Simulation summary

SrIrIn in Pnma, #62 / SevenNet-l3i5 (machine-learned potential) / volume: 24.4 Å³ per atom
211 MAX phase vanadium aluminum carbide, +0.75% biaxial strain in the (10-10) plane / r2SCAN meta-GGA / volume: 12.0 Å³ per atom
MgBi2O6 in P-31m / MACE-MPA-0 (machine-learned potential) / volume: 13.6 Å³ per atom
CoPd in Pnma / EAM (force field) / volume: 13.2 Å³ per atom
Fe2Co2Sn in R-3m, #166 / GGA-PBEsol / volume: 12.5 Å³ per atom
MgZnSeTe in R3m / PET-MAD-S 1.6 (machine-learned potential) / volume: 27.8 Å³ per atom
Ta4V6GeSi in P-3m1 / r2SCAN meta-GGA / volume: 14.8 Å³ per atom
NbCu2Al in P4/mmm / PET-OMat-S (machine-learned potential) / volume: 14.1 Å³ per atom
Al6N2P3As in P3m1, #156 / r2SCAN meta-GGA / volume: 17.2 Å³ per atom
Y4PtGa3 in Imm2 / GGA-PBEsol / volume: 22.7 Å³ per atom
Pd2CuSn in Pmma, #51 / r2SCAN meta-GGA / volume: 15.4 Å³ per atom
yttrium oxytungstate (Y2WO6) in C2/m, #12 / r2SCAN meta-GGA / volume: 13.1 Å³ per atom; vs experiment: Y2WO6 (P212121): volume = 13.01 Å³/atom (diffraction)
D1a WNi4, +3% biaxial strain in the (110) plane / GGA-PBEsol / volume: 11.6 Å³ per atom; vs experiment: unstrained WNi4 (I4/m): volume = 11.67 Å³/atom (diffraction)
CsPbInCl6 in P312, +0.75% biaxial strain in the (0001) plane / r2SCAN meta-GGA / volume: 37.2 Å³ per atom
Li8Ag in I4/mmm, #139 / r2SCAN-L / volume: 17.8 Å³ per atom
Ni3In2Te2 in C2/m, #12, +1% biaxial strain in the (100) plane / r2SCAN meta-GGA / volume: 19.6 Å³ per atom
Fe3Al2Ge in P-3m1, #164 / PET-OMat-S (machine-learned potential) / volume: 11.8 Å³ per atom
YNi2Ga2 in Fddd, #70 / BEEF-vdW / volume: 17.2 Å³ per atom
NaAlO2 in P63/mmc / HSE06 hybrid DFT / volume: 11.1 Å³ per atom
Ti2MoPd in P4/mmm, #123 / EAM (force field) / volume: 16.7 Å³ per atom
Au3PSSe3 in Cm / r2SCAN meta-GGA / volume: 23.8 Å³ per atom
Ta3Co7RuAl in P3m1, #156 / HSE06 hybrid DFT / volume: 13.5 Å³ per atom
ZrMnGe in I4/mmm, #139 / DFT-LDA (remark: doubtful) / volume: 15.4 Å³ per atom
TiFePtZn in F-43m, #216 / MACE-MPA-0 (machine-learned potential) / volume: 13.9 Å³ per atom